First-principles data

When Ba4Ra2As3I3 in P-1 is calculated with PBEsol, the volume is 41 Å³ per atom.
We ran r²SCAN+SOC on RhAl7 in P4/mmm and found that its volume is 15 Å³ per atom.
We ran HSE06 on Ga2Al3As3Sb2 in Imm2 (+1.5% biaxial strain in the (001) plane) and found that its volume is 26 Å³ per atom.
We ran MS0 on HfNiCuIn in F-43m (-2% biaxial strain in the (001) plane) and found that its volume is 15 Å³ per atom.
We ran HSE06 on In<sub>2</sub>SbAlAs<sub>4</sub> in R3m and found that its volume is 28 Å³ per atom.
When Sc<sub>2</sub>NbSi<sub>2</sub> in P4/mbm is calculated with r²SCAN, the volume is 18 Å³ per atom.
We ran PET-MAD-S 1.6 (machine-learned potential) on Hg₆SeSTe₄ in C2 and found that its volume is 31 Å³ per atom.
When Ge<sub>2</sub>Si<sub>3</sub>C<sub>3</sub> in Pm is calculated with PET-OMat-S (machine-learned potential), the volume is 13 Å³ per atom.
We ran PBEsol on AuSb in P2<sub>1</sub>/m and found that its volume is 22 Å³ per atom.
We ran HSE12s+SOC on SrYAl<sub>4</sub> in F-43m (-0.5% biaxial strain in the (110) plane) and found that its volume is 22 Å³ per atom.
We ran r²SCAN on ZrAuAg4 in P6/mmm and found that its volume is 18 Å³ per atom.
When ZrSi in P21/m is calculated with r²SCAN+D3(BJ)+SOC, the volume is 17 Å³ per atom. Experiment gives ZrSi (Cmcm) a volume of 17.49 Å³/atom (diffraction).
We ran WC on Li<sub>2</sub>TlAsI<sub>6</sub> in R-3 (+1% uniaxial strain along [0001]) and found that its volume is 36 Å³ per atom.
When IrO2 in P42/mnm is calculated with OFR2, the volume is 11 Å³ per atom. As measured, it has a volume of 10.68 Å³/atom (diffraction).
When ordered Ga<sub>0.5</sub>Al<sub>0.5</sub>BN<sub>2</sub> in Amm2 is calculated with OFR2, the volume is 8 Å³ per atom.
We ran HSE06 on PtCu in Pm-3m and found that its volume is 13 Å³ per atom.